Relaxed structures from a DFT study of O on Se's site in Sb2Se3 (Pnma)

They can include metastable forms and reference structures, such as a clean host or a free molecule. Learned potentials proposed many of the starting structures, and made any amorphous part.

A periodic cell (OSb48Se71), relaxed in r2SCAN+rVV10 with forces of up to 0.10 eV/Å left:
120
Lattice="0 11.9659 11.609 0 11.9659 -11.609 -12.0115 0 11.609" pbc="T T T"
Se -0.788 10.946 -7.297
Se -0.717 14.987 -7.345
Sb -1.739 8.982 -5.343
Sb -1.826 12.983 -5.323
Sb -6.382 10.984 -3.81
Se -2.523 6.985 -3.512
Se -2.549 11 -3.526
Se -2.546 15.019 -3.541
Se -8.552 10.98 -2.237
Sb -0.359 2.988 -1.958
Sb -0.317 7.007 -2.009
Sb -0.363 10.998 -1.979
Sb -0.382 14.974 -1.955
Sb -0.327 18.978 -1.894
Se -5.38 8.989 -1.496
Se -5.376 12.979 -1.488
Se -5.378 16.967 -1.474
Se -1.472 5.008 -0.592
Se -1.513 9.001 -0.624
Se -1.546 13 -0.607
Se -1.547 16.982 -0.593
Se -1.52 20.953 -0.62
Sb -7.76 8.987 -0.43
Sb -7.761 12.97 -0.435
Sb -4.263 6.985 0.432
Sb -4.267 10.986 0.438
Sb -4.266 14.978 0.442
Sb -4.271 18.973 0.454
Se -10.435 11.023 0.735
Se -6.642 6.989 1.489
Se -6.647 10.971 1.493
Se -6.649 14.977 1.492
Se -3.48 5.001 2.245
Se -3.474 8.985 2.239
Sb -11.59 12.947 2.27
Se -3.477 12.976 2.254
Se -3.479 16.97 2.259
Se -3.477 20.96 2.259
Se -9.488 9.031 3.553
Se -9.489 17.022 3.588
Sb -5.647 5.01 3.813
Sb -5.637 8.989 3.811
O -10.196 12.808 3.755
Sb -5.641 12.978 3.822
Sb -5.646 16.971 3.823
Sb -5.647 20.955 3.821
Se -0.632 7.027 4.318
Se -0.642 11 4.334
Se -0.636 14.992 4.323
Se -0.64 18.985 4.352
Sb -10.334 11.282 5.114
Se -4.487 3.014 5.186
Se -4.464 6.995 5.183
Se -4.47 10.984 5.182
Se -4.472 14.965 5.189
Se -4.473 18.959 5.191
Se -4.493 22.958 5.186
Sb -10.234 19.041 5.323
Sb -10.279 7.126 5.427
Sb -10.402 15.063 5.403
Sb -1.765 5.029 6.217
Sb -1.711 8.995 6.249
Sb -1.735 12.983 6.266
Sb -1.736 16.988 6.274
Se -7.559 1.02 6.444
Se -7.549 5.012 6.438
Se -7.561 8.974 6.42
Se -7.618 12.963 6.384
Se -7.565 16.961 6.434
Se -7.549 20.951 6.439
Se -11.314 16.911 7.19
Se -11.365 5.022 7.322
Se -11.365 9.068 7.301
Se -11.432 13.007 7.287
Sb -6.388 3.014 7.807
Sb -6.365 7.001 7.796
Sb -6.417 10.987 7.757
Sb -6.411 14.947 7.762
Sb -6.379 18.954 7.811
Se -2.46 6.96 8.055
Se -2.511 10.986 8.075
Se -2.503 14.983 8.086
Se -8.556 3.006 9.385
Se -8.534 6.997 9.363
Se -8.557 10.983 9.362
Se -8.555 14.954 9.364
Se -8.548 18.954 9.366
Sb -0.348 11.023 9.627
Se -5.37 8.997 10.115
Se -5.373 12.97 10.124
Se -5.375 16.951 10.097
Se -1.533 12.977 11.01
Sb -7.762 4.992 11.19
Sb -7.754 8.981 11.162
Sb -7.755 12.965 11.176
Sb -7.75 16.954 11.167
Sb -4.268 10.995 12.047
Sb -4.26 14.96 12.043
Se -10.458 7.013 12.237
Se -10.479 11.007 12.235
Se -10.491 14.989 12.246
Se -10.473 18.96 12.242
Se -10.378 2.926 12.455
Se -6.652 7 13.116
Se -6.642 10.986 13.109
Se -6.643 14.975 13.1
Sb -11.63 4.99 13.59
Sb -11.654 9.004 13.571
Sb -11.648 13 13.621
Sb -11.649 16.981 13.636
Sb -11.636 20.98 13.601
Se -3.487 12.982 13.864
Se -9.481 9.041 15.15
Se -9.482 12.995 15.178
Se -9.489 17.02 15.194
Sb -5.659 12.985 15.421
Sb -10.272 11.02 17.003
Sb -10.257 15.036 16.965
Se -11.357 9.005 18.93
Se -11.371 12.993 18.939

A periodic cell (OSb24Se35), relaxed in r2SCAN+rVV10 with forces of up to 0.10 eV/Å left:
60
Lattice="0 0 -11.609 0 -11.9659 0 -12.0115 0 0" pbc="T T T"
Sb -4.251 -8.972 -11.198
Sb -4.261 -4.974 -11.184
Sb -4.257 -0.979 -11.193
Se -10.42 -5.007 -11.001
Se -10.394 -9.074 -10.819
Se -10.402 -0.945 -10.827
Se -6.623 -8.97 -10.135
Se -6.632 -4.987 -10.114
Se -6.635 -1.004 -10.137
Sb -11.595 -7.01 -9.624
Sb -11.606 -3.007 -9.635
Se -3.454 -10.964 -9.379
Se -3.446 -6.978 -9.388
Se -3.448 -2.986 -9.388
Sb -11.605 -10.983 -9.343
Se -9.479 -2.98 -8.051
Se -9.466 -7.014 -8.05
Sb -5.607 -10.939 -7.799
Sb -5.608 -6.946 -7.809
Sb -5.607 -2.969 -7.802
O -10.255 -10.968 -7.742
Se -0.771 -8.942 -7.344
Se -0.599 -4.979 -7.285
Se -0.777 -1.017 -7.34
Sb -10.363 -9.184 -6.418
Se -4.471 -8.952 -6.415
Se -4.44 -4.953 -6.435
Se -4.472 -0.954 -6.415
Sb -10.375 -0.848 -6.398
Sb -10.217 -5.006 -6.245
Sb -1.681 -6.931 -5.369
Sb -1.688 -2.997 -5.354
Sb -1.824 -10.953 -5.336
Se -7.615 -11.013 -5.233
Se -7.54 -7.002 -5.208
Se -7.534 -3.042 -5.203
Se -11.274 -7.084 -4.411
Se -11.272 -2.881 -4.414
Se -11.423 -10.964 -4.34
Sb -6.432 -9.018 -3.855
Sb -6.367 -5.019 -3.824
Sb -6.424 -1.022 -3.845
Se -2.492 -8.928 -3.536
Se -2.398 -4.968 -3.527
Se -2.48 -1.011 -3.521
Se -8.532 -4.995 -2.262
Se -8.579 -8.986 -2.248
Se -8.573 -1.002 -2.247
Sb -0.331 -8.968 -1.99
Sb -0.228 -4.958 -1.953
Sb -0.309 -0.943 -1.964
Se -5.371 -10.97 -1.51
Se -5.37 -6.996 -1.519
Se -5.371 -2.986 -1.516
Se -1.504 -10.928 -0.616
Se -1.447 -6.926 -0.636
Se -1.445 -2.97 -0.627
Sb -7.748 -7.005 -0.451
Sb -7.753 -10.984 -0.449
Sb -7.748 -3 -0.445

A periodic cell (OSb48Se71), relaxed in r2SCAN+rVV10:
120
Lattice="0 11.9659 11.609 0 11.9659 -11.609 -12.0115 0 11.609" pbc="T T T"
Se -0.785 10.989 -7.282
Se -0.704 15.024 -7.303
Sb -1.735 9.026 -5.33
Sb -1.81 13.016 -5.314
Sb -6.382 10.993 -3.808
Se -2.519 7.02 -3.509
Se -2.551 11.021 -3.516
Se -2.553 15.051 -3.526
Se -8.549 11 -2.234
Sb -0.321 7.04 -1.999
Sb -0.359 11.032 -1.979
Sb -0.38 15.005 -1.951
Sb -0.352 3.036 -1.947
Sb -0.335 19.023 -1.898
Se -5.383 9.005 -1.495
Se -5.371 12.995 -1.486
Se -5.376 16.982 -1.47
Se -1.479 5.045 -0.583
Se -1.516 9.03 -0.619
Se -1.549 13.03 -0.603
Se -1.543 17.025 -0.587
Se -1.522 21.005 -0.612
Sb -7.764 8.996 -0.43
Sb -7.756 12.983 -0.431
Sb -4.263 7.007 0.434
Sb -4.269 11.003 0.443
Sb -4.264 14.996 0.449
Sb -4.27 18.983 0.456
Se -10.443 11.061 0.722
Se -6.644 7.004 1.487
Se -6.649 10.984 1.499
Se -6.642 14.99 1.504
Se -3.482 5.015 2.247
Se -3.475 9 2.245
Sb -11.579 12.983 2.27
Se -3.476 12.99 2.259
Se -3.477 16.983 2.263
Se -3.48 20.977 2.259
Se -9.491 9.083 3.551
Se -9.486 17.055 3.611
O -10.171 12.82 3.731
Sb -5.645 5.034 3.823
Sb -5.635 9.012 3.822
Sb -5.639 13.001 3.83
Sb -5.641 16.994 3.831
Sb -5.643 20.982 3.833
Se -0.639 7.059 4.339
Se -0.641 11.034 4.341
Se -0.635 15.025 4.329
Se -0.642 19.028 4.342
Sb -10.32 11.318 5.103
Se -4.481 3.042 5.193
Se -4.46 7.015 5.187
Se -4.469 11.002 5.189
Se -4.467 14.986 5.194
Se -4.471 18.984 5.197
Se -4.485 22.982 5.197
Sb -10.244 19.092 5.343
Sb -10.275 7.157 5.408
Sb -10.385 15.135 5.443
Sb -1.78 5.062 6.244
Sb -1.719 9.048 6.265
Sb -1.733 13.03 6.276
Sb -1.727 17.034 6.272
Se -7.551 1.03 6.445
Se -7.554 5.015 6.443
Se -7.566 8.977 6.424
Se -7.614 12.974 6.385
Se -7.553 16.965 6.432
Se -7.547 20.964 6.438
Se -11.33 16.962 7.218
Se -11.352 5.064 7.313
Se -11.357 9.092 7.301
Se -11.428 13.041 7.312
Sb -6.389 3.021 7.811
Sb -6.371 7.006 7.796
Sb -6.421 10.996 7.761
Sb -6.407 14.951 7.769
Sb -6.384 18.962 7.807
Se -2.474 7.011 8.072
Se -2.509 11.03 8.083
Se -2.495 15.031 8.087
Se -8.555 3.025 9.39
Se -8.533 7.003 9.37
Se -8.562 10.995 9.367
Se -8.558 14.972 9.364
Se -8.55 18.972 9.365
Sb -0.343 11.069 9.651
Se -5.373 9.012 10.121
Se -5.378 12.985 10.121
Se -5.379 16.974 10.1
Se -1.542 13.027 11.012
Sb -7.756 5.001 11.198
Sb -7.755 8.992 11.17
Sb -7.757 12.979 11.176
Sb -7.754 16.965 11.168
Sb -4.264 14.983 12.044
Sb -4.269 11.012 12.055
Se -10.477 11.03 12.247
Se -10.47 18.997 12.243
Se -10.449 7.039 12.252
Se -10.484 15.017 12.255
Se -10.377 2.968 12.457
Se -6.647 7.017 13.125
Se -6.646 11 13.113
Se -6.646 14.99 13.1
Sb -11.622 5.031 13.609
Sb -11.662 9.03 13.582
Sb -11.651 13.029 13.619
Sb -11.645 17.017 13.642
Sb -11.638 21.012 13.593
Se -3.48 13.002 13.863
Se -9.49 9.075 15.163
Se -9.483 13.04 15.179
Se -9.477 17.051 15.193
Sb -5.646 13.008 15.43
Sb -10.266 11.074 16.996
Sb -10.257 15.074 16.977
Se -11.357 9.046 18.932
Se -11.363 13.041 18.931

A periodic cell (OSb24Se35, charge +2), relaxed in HSE06 with forces of up to 0.26 eV/Å left:
60
Lattice="0 0 -11.609 0 -11.9659 0 -12.0115 0 0" pbc="T T T"
Sb -4.312 -9.005 -11.277
Sb -4.302 -0.93 -11.268
Sb -4.185 -4.958 -11.111
Se -10.473 -5.032 -10.904
Se -10.438 -0.97 -10.888
Se -10.412 -9.108 -10.807
Se -6.658 -4.992 -10.361
Se -6.647 -8.931 -10.196
Se -6.648 -1.029 -10.205
Sb -0.014 -11.017 -10.126
Sb -11.587 -3.009 -9.55
Se -3.466 -10.957 -9.519
Sb -11.586 -7.047 -9.516
Se -3.501 -6.923 -9.444
Se -3.504 -3.013 -9.435
Se -9.462 -7.045 -7.961
Se -9.47 -2.97 -7.974
Sb -5.629 -10.918 -7.933
Sb -5.595 -6.937 -7.787
Sb -5.608 -2.938 -7.776
Se -0.573 -4.993 -7.271
Se -0.44 -9.062 -7.172
Se -0.475 -0.909 -7.195
O -9.237 -10.955 -6.561
Se -4.442 -8.956 -6.558
Se -4.444 -0.926 -6.555
Se -4.443 -4.93 -6.45
Sb -10.179 -5.009 -6.349
Sb -10.205 -9.017 -5.9
Sb -10.242 -1.006 -5.939
Se -7.624 -11.016 -5.647
Sb -1.701 -10.956 -5.463
Sb -1.691 -6.964 -5.354
Sb -1.703 -2.967 -5.358
Se -7.498 -6.966 -5.221
Se -7.497 -3.047 -5.215
Se -11.446 -10.976 -4.19
Se -11.38 -6.97 -4.224
Se -11.381 -2.982 -4.236
Sb -6.346 -5.008 -3.86
Sb -6.541 -8.885 -3.718
Sb -6.551 -1.123 -3.715
Se -2.501 -8.955 -3.582
Se -2.422 -4.971 -3.592
Se -2.501 -1.002 -3.583
Se -8.686 -9.038 -2.271
Se -8.546 -4.992 -2.333
Se -8.686 -0.941 -2.261
Sb -0.357 -8.832 -2.102
Sb -0.352 -1.111 -2.094
Sb -0.358 -4.972 -1.891
Se -5.514 -7.138 -1.758
Se -5.511 -2.844 -1.755
Se -5.411 -10.959 -1.492
Se -1.515 -10.945 -0.732
Se -1.515 -6.948 -0.601
Se -1.506 -2.982 -0.589
Sb -7.803 -6.959 -0.543
Sb -7.796 -3.052 -0.533
Sb -7.762 -10.986 -0.391

A periodic cell (OSb24Se35), relaxed in HSE06 with forces of up to 0.19 eV/Å left:
60
Lattice="0 0 -11.609 0 -11.9659 0 -12.0115 0 0" pbc="T T T"
Sb -4.253 -8.984 -11.21
Sb -4.255 -4.989 -11.205
Sb -4.262 -0.985 -11.206
Se -10.421 -5.029 -10.996
Se -10.41 -1.009 -10.893
Se -10.346 -9.084 -10.745
Se -6.602 -8.992 -10.148
Se -6.604 -5.007 -10.142
Se -6.607 -1.03 -10.14
Sb -11.583 -3.021 -9.678
Sb -11.554 -7.028 -9.593
Sb -11.543 -11.039 -9.373
Se -3.465 -10.981 -9.406
Se -3.458 -6.992 -9.409
Se -3.443 -3.008 -9.416
Se -9.492 -2.944 -8.076
Se -9.484 -6.872 -7.975
O -10.167 -11.186 -7.908
Sb -5.581 -10.959 -7.817
Sb -5.571 -6.972 -7.825
Sb -5.554 -2.99 -7.826
Se -0.638 -8.958 -7.333
Se -0.773 -1.034 -7.29
Se -0.595 -4.943 -7.235
Se -4.453 -8.966 -6.459
Se -4.431 -4.987 -6.46
Se -4.46 -0.979 -6.458
Sb -10.342 -0.674 -6.517
Sb -10.353 -8.78 -6.199
Sb -10.221 -4.763 -6.234
Sb -1.707 -6.924 -5.394
Sb -1.666 -2.982 -5.391
Sb -1.774 -10.955 -5.332
Se -7.585 -11.029 -5.212
Se -7.544 -7.046 -5.174
Se -7.527 -3.048 -5.185
Se -11.406 -10.942 -4.353
Se -11.291 -7.037 -4.419
Se -11.337 -2.896 -4.341
Sb -6.424 -1.029 -3.851
Sb -6.428 -9.046 -3.848
Sb -6.397 -5.034 -3.82
Se -2.469 -8.932 -3.564
Se -2.391 -5.044 -3.567
Se -2.472 -0.977 -3.561
Se -8.529 -9.016 -2.225
Se -8.508 -5.019 -2.234
Se -8.526 -1.024 -2.235
Sb -0.376 -8.985 -1.979
Sb -0.284 -4.965 -1.952
Sb -0.332 -0.937 -2.03
Se -5.363 -10.997 -1.489
Se -5.373 -7.012 -1.512
Se -5.37 -3.019 -1.516
Se -1.45 -2.98 -0.676
Se -1.492 -10.942 -0.626
Se -1.449 -6.961 -0.608
Sb -7.722 -11.013 -0.444
Sb -7.715 -7.03 -0.432
Sb -7.72 -3.029 -0.447

A periodic cell (OSb24Se35, charge +2), relaxed in DD-RSH-CAM with forces of up to 0.28 eV/Å left:
60
Lattice="0 0 -11.609 0 -11.9659 0 -12.0115 0 0" pbc="T T T"
Sb -4.306 -9.003 -11.273
Sb -4.296 -0.934 -11.266
Sb -4.179 -4.959 -11.109
Se -10.468 -5.033 -10.914
Se -10.441 -0.971 -10.9
Se -10.414 -9.109 -10.82
Se -6.661 -4.992 -10.356
Se -6.655 -8.93 -10.192
Se -6.654 -1.031 -10.199
Sb -0.019 -11.017 -10.118
Sb -11.596 -3.009 -9.554
Se -3.455 -10.959 -9.514
Sb -11.594 -7.049 -9.518
Se -3.489 -6.929 -9.435
Se -3.492 -3.01 -9.426
Se -9.454 -7.05 -7.965
Se -9.462 -2.966 -7.982
Sb -5.637 -10.916 -7.934
Sb -5.603 -6.939 -7.785
Sb -5.616 -2.934 -7.773
Se -0.58 -4.993 -7.277
Se -0.444 -9.061 -7.177
Se -0.481 -0.908 -7.201
O -9.232 -10.954 -6.531
Se -4.442 -8.957 -6.548
Se -4.446 -0.92 -6.546
Se -4.441 -4.928 -6.442
Sb -10.177 -5.008 -6.349
Sb -10.197 -9.018 -5.903
Sb -10.237 -1.004 -5.944
Se -7.626 -11.017 -5.653
Sb -1.715 -10.956 -5.462
Sb -1.692 -6.967 -5.358
Sb -1.704 -2.966 -5.364
Se -7.5 -6.97 -5.23
Se -7.5 -3.045 -5.222
Se -11.447 -10.976 -4.189
Se -11.369 -6.97 -4.223
Se -11.37 -2.981 -4.237
Sb -6.339 -5.009 -3.86
Sb -6.538 -8.894 -3.719
Sb -6.547 -1.114 -3.716
Se -2.507 -8.953 -3.578
Se -2.42 -4.971 -3.589
Se -2.507 -1.002 -3.581
Se -8.696 -9.039 -2.275
Se -8.559 -4.991 -2.341
Se -8.696 -0.941 -2.266
Sb -0.35 -8.834 -2.106
Sb -0.343 -1.11 -2.098
Sb -0.345 -4.972 -1.885
Se -5.504 -7.134 -1.76
Se -5.501 -2.848 -1.758
Se -5.412 -10.959 -1.493
Se -1.523 -10.944 -0.736
Se -1.515 -6.948 -0.594
Se -1.504 -2.98 -0.58
Sb -7.805 -6.957 -0.546
Sb -7.8 -3.053 -0.535
Sb -7.773 -10.985 -0.389

A periodic cell (OSb24Se35), relaxed in DD-RSH-CAM:
60
Lattice="0 0 -11.609 0 -11.9659 0 -12.0115 0 0" pbc="T T T"
Sb -4.245 -8.988 -11.214
Sb -4.25 -4.995 -11.21
Sb -4.253 -0.989 -11.208
Se -10.424 -5.032 -10.995
Se -10.417 -1.008 -10.912
Se -10.339 -9.086 -10.743
Se -6.602 -8.998 -10.151
Se -6.604 -5.013 -10.144
Se -6.604 -1.035 -10.137
Sb -11.604 -3.022 -9.687
Sb -11.573 -7.038 -9.59
Sb -11.539 -11.041 -9.365
Se -3.458 -10.982 -9.41
Se -3.45 -6.998 -9.416
Se -3.436 -3.015 -9.421
Se -9.497 -2.921 -8.082
Se -9.483 -6.87 -7.971
O -10.178 -11.246 -7.931
Sb -5.583 -10.958 -7.821
Sb -5.573 -6.974 -7.833
Sb -5.555 -2.997 -7.832
Se -0.614 -8.957 -7.333
Se -0.77 -1.031 -7.287
Se -0.606 -4.934 -7.244
Sb -10.324 -0.668 -6.519
Se -4.454 -8.97 -6.44
Se -4.434 -4.994 -6.441
Se -4.466 -0.981 -6.445
Sb -10.334 -8.748 -6.173
Sb -10.228 -4.754 -6.233
Sb -1.713 -6.916 -5.393
Sb -1.673 -2.978 -5.39
Sb -1.767 -10.95 -5.331
Se -7.59 -11.034 -5.231
Se -7.535 -7.047 -5.186
Se -7.52 -3.068 -5.202
Se -11.291 -7 -4.397
Se -11.397 -10.933 -4.336
Se -11.339 -2.905 -4.323
Sb -6.433 -1.039 -3.857
Sb -6.428 -9.047 -3.849
Sb -6.388 -5.038 -3.809
Se -2.474 -8.919 -3.559
Se -2.399 -5.042 -3.562
Se -2.48 -0.972 -3.555
Se -8.54 -9.023 -2.226
Se -8.513 -5.022 -2.235
Se -8.54 -1.028 -2.234
Sb -0.367 -8.979 -1.979
Sb -0.32 -0.922 -2.033
Sb -0.278 -4.949 -1.946
Se -5.363 -11.003 -1.496
Se -5.365 -7.021 -1.518
Se -5.364 -3.018 -1.523
Se -1.461 -2.969 -0.672
Se -1.501 -10.932 -0.631
Se -1.445 -6.954 -0.597
Sb -7.729 -11.018 -0.447
Sb -7.713 -7.036 -0.438
Sb -7.722 -3.03 -0.45
